Formula	Space group	Case	Theory	Remark	Computed band gap [eV]	observed
tetragonal ZrVGa	P4/nmm	with the lattice vectors of ZrVSi	revTPSS	-	0.00	-
orthorhombic GeGa2O4	Ama2	+2% (010) biaxial strain, out-of-plane dimension fixed	HSE12	-	4.90	-
orthorhombic Ir2NiCoAl4	Cmmm	-	vdW-DF2	-	0.00	-
rhombohedral BiGaO3	R3c	-	HSE06	-	4.30	-
tetragonal ZrTi2TaGe2	P4mm	-	HSE06	-	0.00	-
rhombohedral MgHgO2	R-3m	at 4 gigapascals	LAK	-	2.35	-
tetragonal ScAgSn2	P4/mmm	-	rMS-RPBEl	-	0.00	-
monoclinic Mg4HgO5	C2/m	-	AM05	-	1.56	-
IrPS	P213	-	r2SCAN0	-	3.56	-
Ta2ZrSi2C5	P3m1	on the lattice of Ta2TiSi2C5	LDA	-	0.00	-
monoclinic Cr2Se3S	Cm	-	r2SCAN+rVV10	doubtful: it relaxed to a cell whose proportions differ from the given one's by over 8%	0.00	-
MgTiPdIn	P4mm	on the lattice of MgTiCuIn	HSEsol	-	0.00	-
monoclinic Ba2Nb2O7	C2/m	ε_[010] = +3%, uniaxial	GW (G0W0@PBEsol)	-	5.74	-
orthorhombic Ti5Ga	Cmmm	ε_[001] = +2%, uniaxial	HISS	-	0.00	-
tetragonal VMnGa	I4mm	ε_[001] = +0.75%, uniaxial	PBEsol	-	0.00	-
tetragonal Fe4Al3	I4/mmm	ε_[001] = +1.5%, uniaxial	HSE06	-	0.00	-
TiGe3C4	P3m1	-	LC-ωPBE	-	5.76	-
Sn3GeS2Se6	P3m1	+2.4% uniaxial strain along [1-100], other dimensions held	HSE06+D3(BJ)	-	0.66	-
cubic TiTa2Mo	F-43m	with the lattice vectors of TiV2Mo	AM05	-	0.00	-
orthorhombic Rb2TlKH4	Cmmm	with the lattice vectors of CsRb2KH4	HSE06	-	2.32	-
tetragonal PtAgCu2	P4mm	with the lattice vectors of NiAgCu2	optB86b-vdW	-	0.00	-
tetragonal Ba4CuZn	P4/mmm	-	HSE06	-	0.00	-
rhombohedral platinum diselenide (PtSe2)	R-3m	at 0.5 gigapascals	r2SCAN+D3(BJ)	-	0.35	PtSe2 (1T, P-3m1): band gap = 0.62 eV (film, bilayer, scanning tunneling spectroscopy)
scheelite strontium tungstate	-	ε_[110] = +1.5%, uniaxial	r2SCAN	-	4.93	-
HgZn3S4	P3m1	-	HSE06	-	1.93	-
Zn2SiO4	I-42d	-	HSE06	-	4.74	Zn2SiO4 (willemite, R-3): band gap = 5.4 eV
rhombohedral ZrTaC2	R-3m	-	HSE06	-	0.00	-
rhombohedral CuYTe2	R3m	with the lattice vectors of CuInTe2	TPSS	-	0.23	unstrained CuYTe2 (low-temperature trigonal, P-3m1): band gap = 0.6 eV (ceramic)
cubic Be3ZnSe4	P-43m	+1.5% (110) biaxial strain, out-of-plane dimension fixed	PBEsol	-	2.53	-
InAlN2	P3m1	+0.5% biaxial strain in the (11-20) plane	PBEsol	-	0.89	Al0.5In0.5N (alloy, wurtzite, P63mc): optical gap = 2.56 eV (film, sputtered on sapphire, degenerate n-type 10^20-10^21 cm-3, Burstein-Moss shifted)
Mg2Cd3Se5	R-3m	-	optB88-vdW	-	0.22	-
tetragonal HfTiNbC3	I4mm	-	r2SCAN+D3(BJ)+SOC	-	0.00	-